triclinic BiTaO₄; DD-r²SCANH with spin-orbit coupling; calculated band gap: 4.30 eV [observed: band gap = 3.06 eV (powder, UV-vis diffuse reflectance)]
Li₂Ni₃Zn₄(10-13) surface (P-3m1, No. 164), spin-unpolarized; r2SCAN meta-GGA; E_surf: 1.28 J m⁻²
Zn₂GeTe₄ (I-4, No. 82); r²SCAN+rVV10; mass density: 5.70 g/cm^3; energy above the lowest-energy combination of other phases: 16 meV per atom; cohesive energy of the solid: 2.78 eV atom⁻¹
BaSr4O5 (C2/m), (31-2) surface; r2SCAN meta-GGA; VBM depth below vacuum: 3.59 eV
Ca2CoReO6 (P21/c); r²SCAN+U; net magnetization: 0.20 μ_B/atom
Ag₇Te₂Br₃ (Cmc2₁, No. 36); HSE06 hybrid DFT; calculated minimum vertical gap between the valence and conduction bands: 1.77 eV
Ba₂PdGa₇(111) surface (P4mm, No. 99); r2SCAN meta-GGA; E_surf: 0.82 J m⁻²
KLiZn₃O₄ (Cm, No. 8), temperature: 300; HSE06 hybrid DFT; lattice thermal conductivity along the most conductive direction at 300 K from the Boltzmann transport equation with HSE06: 5.18 W/m·K; average isotopically pure lattice thermal conductivity at 300 K (BTE, HSE06): 3.90 W/m·K; relative contribution of four-phonon processes to the scattering of heat-carrying modes at 300 K, from the Boltzmann transport equation with HSE06: 12.0 %; cutoff MFP giving half of the total lattice thermal conductivity at 300 K by the BTE with the HSE06 hybrid functional: 26.7 nm; aa component of the lattice thermal conductivity tensor at 300 K (phonon Boltzmann equation, DFT-HSE06): 3.52 W/m·K; κ_L along b at 300 K (BTE, HSE06): 5.18 W/m·K